DFT results

With vdW-DF-cx, we obtain for H2PdSr [R-3m, No. 166] a formation energy from the elements of -0.5 eV/atom. Calculations on silver aluminum oxide [Pna2_1, No. 33] (biaxial ε∥ = -2.4%, (001) plane) with r2SCAN yield a strain energy Es of 7.167 meV/atom and a mean in-plane stress σ∥ (positive = tensile) of -3.926 GPa. Calculations on Pb5SSe2Te2 [R3m, No. 160] with PBE0 yield a theoretical smallest valence-to-conduction band gap at the same k-point of 1.465 eV. Calculations on palladium [Cmcm, No. 63] with BEEF-vdW yield an average volume per atom of 16 Å^3/atom. As measured, Pd (Fm-3m) has a volume of 14.75 Å³/atom (diffraction). With r2SCAN, we obtain for Cd3O4Zn [Pm, No. 6] (shear strain of +5.4% between the [001] and [010] directions) a strain energy Es of 2.519 meV/atom and a σ_shear of 1.001 GPa. Calculations on AlGaRu2 [P4/mmm, No. 123] with PBEsol+DMFT yield a max. long-lived d moment (PM state) of 0.149 μB, a highest instantaneous on-site magnetic moment of the d electrons of 1.438 μB and a quasiparticle mass enhancement factor m*/mb of 1.221. With PBEsol, we obtain for GaMoO4F [P4/nmm] a hole eff. mass (directional harmonic avg.) of 2.335 m₀, a polycrystalline shear modulus in the Voigt-Reuss-Hill approximation of 46.86 GPa, a modulus of elasticity (Hill average) of 121.7 GPa, an elastic stiffness coefficient c11 of 219.8 GPa and an elastic stiffness coefficient c12 of 76.42 GPa. With PBEsol, we obtain for cubic hafnium(IV) nitride a signed birefringence (nε − nω) of 0.000. Calculations on Y2InC [R-3m] with LAK yield a theoretical band gap Eg of 0.0 eV. Calculations on CCu2Sc2 [R-3m, No. 166] with PET-OMat-S (machine-learned potential) yield a polycrystalline shear modulus in the Voigt-Reuss-Hill approximation of 35.66 GPa, a modulus of elasticity (Hill average) of 94.42 GPa, an elastic stiffness coefficient c11 of 143.4 GPa, an elastic stiffness coefficient c12 of 57.47 GPa, an elastic stiffness coefficient c13 of 68.07 GPa and an elastic stiffness coefficient c33 of 130.6 GPa. With HSE06, we obtain for double perovskite Ba2ScTaO6 [Fm-3m] a formation energy from the elements of -3.4 eV/atom. With PET-OMat-S (machine-learned potential), we obtain for B2CTe [I-42d, No. 122] (remark: without LO-TO splitting) an ω_max(Γ) of 834 1/cm. With PBEsol, we obtain for CaO4Ru [I4_1/a, No. 88] (biaxial ε∥ = -0.5%, (001) plane) a net spin moment of 0.0 μB/atom. Calculations on D022 Ni3V [I4/mmm, No. 139] with r2SCAN (remark: without LO-TO splitting) yield an ω_max(Γ) of 279 1/cm. With HSE06, we obtain for Ba9Se2Te [C2/m, No. 12] a theoretical band gap Eg of 0.0 eV. Calculations on TiMnPt2 [I4/mmm] with r2SCAN yield an average volume per atom of 15 Å^3/atom. Calculations on AsB4P2Sb [R3m, No. 160] (at 6 GPa) with OFR2 yield an average volume per atom of 13 Å^3/atom. Calculations on AsHf2P [R3m, No. 160] with PBEsol yield an elastic stiffness coefficient c33 of 245.7 GPa, an elastic stiffness coefficient c44 of 125.7 GPa, a Voigt-Reuss-Hill Poisson ratio ν_VRH of 0.255, a longitudinal acoustic velocity (polycrystalline average) of 4.968 km s⁻¹, a transverse sound velocity vt of the polycrystalline aggregate of 2.851 km s⁻¹ and a Debye temperature ΘD from the average sound velocity of 357.7 K. With PBEsol, we obtain for MgZr4Zn [P4/mmm] a unit-cell parameter a of 3.024 Å, a c lattice constant of 13.66 Å, a volumetric mass density of 6.043 g/cm3, a mean nearest-neighbour (NN) spacing of 2.979 Å and a mean nearest-neighbour (NN) distance of zirconium for a coordination number of 12 of 3.095 Å. With HSE06, we obtain for CdCo2Pt8Zn [I4/mmm, No. 139] a density of states N(E) averaged over approximately EF ± 0.4 eV of 0.361 states/eV per atom, a spin polarization ratio near the Fermi energy of -4.38 % and a highest spin moment of any atom of 2.462 μB. With r2SCAN+D4, we obtain for CdMgSSe2Zn [Cc, No. 9] an electron band mass of 0.18 m₀. With PBEsol, we obtain for FeIn [P6/mmm, No. 191] a lowest optical phonon frequency at Γ (imaginary shown as negative) of 71.65 1/cm. Calculations on AlHf2Rh6Sc3 [Immm, No. 71] with TM yield an average volume per atom of 16 Å^3/atom. Calculations on AlCo4Ga3Y2 [Amm2, No. 38] with r2SCAN yield a formation energy from the elements of -0.4 eV/atom. With PET-OMAD-S (machine-learned potential), we obtain for Pb3SSe2 [C2/c, No. 15] a polycrystalline shear modulus in the Voigt-Reuss-Hill approximation of 23.03 GPa, a modulus of elasticity (Hill average) of 59.70 GPa, a Voigt-Reuss-Hill Poisson ratio ν_VRH of 0.296, a longitudinal acoustic velocity (polycrystalline average) of 3.120 km s⁻¹, a transverse sound velocity vt of the polycrystalline aggregate of 1.680 km s⁻¹ and a Debye temperature ΘD from the average sound velocity of 184.9 K. With PET-OMat-S (machine-learned potential), we obtain for C4PtSi4Sn [P3m1, No. 156] (biaxial ε∥ = +1%, (11-20) plane) a strain energy Es of 2.879 meV/atom and a mean in-plane stress σ∥ (positive = tensile) of 3.552 GPa. Calculations on ScZrAu6 [P4/mmm] (on the lattice of ScZrRh6) with r2SCAN+SOC yield a theoretical band gap Eg of 0.0 eV. Calculations on Br5Fr4IK2 [Cm, No. 8] with HSE06 yield a theoretical band gap Eg of 4.6 eV. With PBEsol, we obtain for ClHIn [I4/mmm, No. 139] a static relative permittivity of 24. With GLLB-SC, we obtain for Be2SnSiP4 [I-4] an electron band mass of 0.33 m₀. With r2SCAN, we obtain for Al2AsIn2Sb3 [P-4m2, No. 115] a formation energy from the elements of -0.3 eV/atom. Calculations on HgSiSr [P6_3/mmc, No. 194] with HSE12s yield an average volume per atom of 26 Å^3/atom.